Calculated properties

[HSE] AgF7Ru in #15: HSE06 band gap = 2.72 eV
[HSE] BaSmMn2O5 in P4/mmm (remark: 4f levels left out): HSE06 band gap = 0.00 eV
[HSE] MnP-type FeS in Pnma: HSE06 band gap = 0.99 eV; vs lab value: FeS (P-62c): band gap 0.1 eV (p-type)
[HSE] manganese(III) oxide in #15: HSE06 band gap = 1.54 eV; vs lab value: Mn2O3 (ζ, perovskite, P-1): band gap 0.45 eV (direct)
[HSE] Cr2O11Si4 in #1: HSE06 band gap = 5.33 eV
[HSE] LiMnO2 in Cmc21: HSE06 band gap = 3.41 eV
[HSE] Sr5Cr4O9 in Amm2: HSE06 band gap = 2.45 eV
[HSE] CrSbYb in #129: HSE06 band gap = 0.00 eV
[HSE] CuFe2O2F4 in P21/c: HSE06 band gap = 3.50 eV
[HSE] Mn3Rb2S4 in #8: HSE06 band gap = 2.84 eV
[HSE] F4FeZn in #65: HSE06 band gap = 2.84 eV
[HSE] β-Fe2O5P in #141: HSE06 band gap = 0.00 eV
[HSE] Mn7O8 in #5: HSE06 band gap = 1.62 eV
[HSE] AlFeNiO4 in #91: HSE06 band gap = 2.95 eV
[HSE] CrCsMnSe2 in #66: HSE06 band gap = 1.93 eV
[HSE] CrO6Ta2 in #14: HSE06 band gap = 1.23 eV
[HSE] O3TiV in #148: HSE06 band gap = 1.65 eV
[HSE] Fe5O6 in #12: HSE06 band gap = 1.62 eV
[HSE] CaCu2MnO6 in C2/m: HSE06 band gap = 2.65 eV
[HSE] CuF6MnNa2 in #14: HSE06 band gap = 2.48 eV
[HSE] H3O3Pb in #146: HSE06 band gap = 3.37 eV
[HSE] CsCoFeO4 in P2221: HSE06 band gap = 2.72 eV
[HSE] CoCrO3 in #62: HSE06 band gap = 0.00 eV
[HSE] cesium tetraiodoferrate(III) in #62: HSE06 band gap = 2.25 eV
[HSE] C2CsN2RbS2 in #1: HSE06 band gap = 5.19 eV
[HSE] manganese(III) fluoride in #15: HSE06 band gap = 2.29 eV
[HSE] Ca3Fe2O6 in #139: HSE06 band gap = 3.40 eV
[HSE] MnCrO4 in P21/c: HSE06 band gap = 1.51 eV
[HSE] CeCu2F8Rb in #97: HSE06 band gap = 1.85 eV
[HSE] Fe4Li4Ni3O11 in #44: HSE06 band gap = 2.19 eV
[HSE] BiMnO3 in C2/c: HSE06 band gap = 1.64 eV; vs lab value: band gap 0.9 eV (monoclinic distorted perovskite, powder, soft X-ray emission and absorption)
[HSE] IrMnNa2O6 in #146: HSE06 band gap = 1.72 eV